{"compound": "CdSb₂", "space_group": "I4₁22", "method": "r²SCAN", "volume [Å³/atom]": 32.1}
{"compound": "Mg₃Ga₃Si₂TaO₁₄", "space_group": "P321", "method": "SevenNet-0 (machine-learned potential)", "volume [Å³/atom]": 11.5}
{"compound": "KYTe₂", "space_group": "R3m", "method": "DFT-LDA", "volume [Å³/atom]": 33.2}
{"compound": "CeFeGe₃", "space_group": "I4mm", "system": "+2% uniaxial strain along [001]", "method": "GGA-PBEsol", "volume [Å³/atom]": 17.7}
{"compound": "Hf₂RhNiCu₂Al₂", "space_group": "P4̄m2", "method": "GGA-PBEsol", "volume [Å³/atom]": 14.5}
{"compound": "Sc2TiNbGe2", "space_group": "P-4m2", "method": "LAK", "volume [Å³/atom]": 19.3}
{"compound": "AlCo₂Ni", "space_group": "P4/mmm", "method": "PET-OMat-S (machine-learned potential)", "volume [Å³/atom]": 11.4}
{"compound": "Si₂CN₄", "space_group": "Aea2", "system": "-2.4% uniaxial strain along [100]", "method": "HISS", "volume [Å³/atom]": 12.8}
{"compound": "MgCd2Hg2Se5", "space_group": "I-4m2", "method": "DFT-LDA", "volume [Å³/atom]": 27.3}
{"compound": "In2O3", "space_group": "R-3", "method": "PET-OMat-S (machine-learned potential)", "volume [Å³/atom]": 14.1, "observed": "In2O3 (R-3c): volume 12.61 Å³/atom (diffraction)"}
{"compound": "HgB2C8N8", "space_group": "P-3m1", "method": "HSE06+D3(BJ)", "volume [Å³/atom]": 16.5}
{"compound": "LiCu₂SbS₄", "space_group": "I4̄2m", "method": "r²SCAN", "volume [Å³/atom]": 20.1}
{"compound": "Sn₃GeSe₈", "space_group": "C2", "method": "GGA-PBEsol", "volume [Å³/atom]": 29.6}
{"compound": "zinc cyanamide (ZnCN₂)", "space_group": "R3̄m", "method": "r²SCAN", "volume [Å³/atom]": 10.6, "observed": "ZnCN2 (I-42d): volume 13.16 Å³/atom (293 K, diffraction)"}
{"compound": "Au₂ZnSiS₂Te₂", "space_group": "C2", "method": "r2SCAN+SOC", "volume [Å³/atom]": 26.5}
{"compound": "Sc₄InGeC₂", "space_group": "P6̄m2", "method": "SevenNet-l3i5 (machine-learned potential)", "volume [Å³/atom]": 17.7}